DFT results

Crystal & Symmetry & Functional & Result & experimental value \\
\hline
tetragonal SrCuP & P4/nmm, tetragonal & r2SCAN & volume 20.3 Å³ per atom & - \\
LiBaGe2 & Pnma & r²SCAN+rVV10 & calculated band gap 0.00 eV & - \\
YIr2Al & R-3m & anisotropic Eliashberg theory in PBEsol & superconducting temperature by anisotropic Eliashberg theory 1.3 K & - \\
rhombohedral Ti$_{5}$AlC$_{3}$H & R3m, rhombohedral & r2SCAN & volume 11.6 Å³ per atom & - \\
orthorhombic KNbS$_{3}$ & Cmc2$_{1}$, orthorhombic & r2SCAN & formation energy -1.27 eV per atom & - \\
SrN2 & I4/mmm & PBEsol & logarithmic mean energy of the phonons that couple 22.6 meV; product of λ and the phonons' mean square energy 505 meV² & - \\
λ-Ta2O5 & Pbam & r²SCAN+rVV10 & lowest optical vibration 60 cm⁻¹; highest vibration at Γ, with the longitudinal shift 966 cm⁻¹ & - \\
tetragonal Na$_{3}$NbS$_{4}$ & I$\bar{4}$2m, tetragonal & r2SCAN & magnetic moment 0.00 μB per atom & - \\
scheelite-type BaMoO4 & I41/a & r2SCAN & electronic permittivity 3.38; lowest optical vibration at Γ 77 cm⁻¹; highest vibration at Γ, with the longitudinal shift 912 cm⁻¹ & - \\
trigonal Pt$_{4}$B$_{3}$ & P$\bar{3}$m1, trigonal & r2SCAN & formation energy -0.08 eV per atom & - \\
HfReSi & P-62m & r²SCAN+rVV10 & volume 15.5 Å³ per atom & - \\
tetragonal zirconium oxide sulfide & - & r²SCAN+rVV10 & volume 13.7 Å³ per atom & ZrOS (P213): volume 15.40 Å³/atom (diffraction) \\